According to r2SCAN+rVV10, Ni_V in α-vanadium pentoxide (substitution level 1/8) has a total spin magnetic moment of the cell of 1 Bohr magnetons and a maximum atom-resolved spin moment of 0.830 Bohr magnetons.
At the DFT-LDA level, the (100) surface of SrScSn (P4/nmm) (9.5 Å film) shows an electronic DOS in a window of about ±0.2 eV centered on the Fermi energy of 1.412 states/eV per atom.
According to r2SCAN+D3(BJ), Li_Cu in KH3Cu2S2O10 (No. 12) (substitution level 1/4) has a substitution energy E_sub of -2.50 eV.
According to r2SCAN+rVV10, CrIr (No. 187) has a volume per atom of 12.8 Å3/atom.
At the HSE12s level, a (010) slab of HCdOF (No. 31) (11.0 Å thick) shows an EA of 4.01 eV.
At the SCAN+rVV10 level, γ′-trinickel aluminide (No. 221) shows an electronic DOS in a window of about ±0.4 eV centered on the Fermi energy of 0.581 states/eV per atom, a degree of spin polarisation around EF of -48.90 % and a maximum atom-resolved spin moment of 0.343 Bohr magnetons. In experiments on it, the ordered moment is 0.075 μB (cubic Cu3Au type (L1_2), for Ni, magnetisation).
At the HSE03 level, a (010) film of Pd3Te2 (thickness of about 11 Å, with substitution of the outermost Te by S) shows a work function of 5.11 eV.
At the GGA-PBEsol level, V_Zn^{×} in TiNbPdZn (No. 99) (pure-element reservoirs, 32-atom supercell) shows a defect formation enthalpy ΔHf of 1.96 eV.
According to DFT-LDA, V2CoRu (No. 123) has an electronic DOS in a window of about ±0.4 eV centered on the Fermi energy of 1.383 states/eV per atom, a degree of spin polarisation around EF of 12.03 % and a maximum atom-resolved spin moment of 1.182 Bohr magnetons.
At the HSE level, La4In3 (No. 148) shows an electronic DOS in a window of about ±0.4 eV centered on the Fermi energy of 0.773 states/eV per atom.
At the HSE12s level, Pd3Au2In2 (No. 166) shows an electronic DOS in a window of about ±0.4 eV centered on the Fermi energy of 0.273 states/eV per atom.
At the GGA-PBEsol level, Rb4ThSe4 (No. 2) shows a volume per atom of 39.2 Å3/atom.